GGA-PBE run on cuprite-type argentous oxide finished: average volume per atom = 18.7 Å^3/atom; vs expt.: volume 17.98 Å³/atom (diffraction)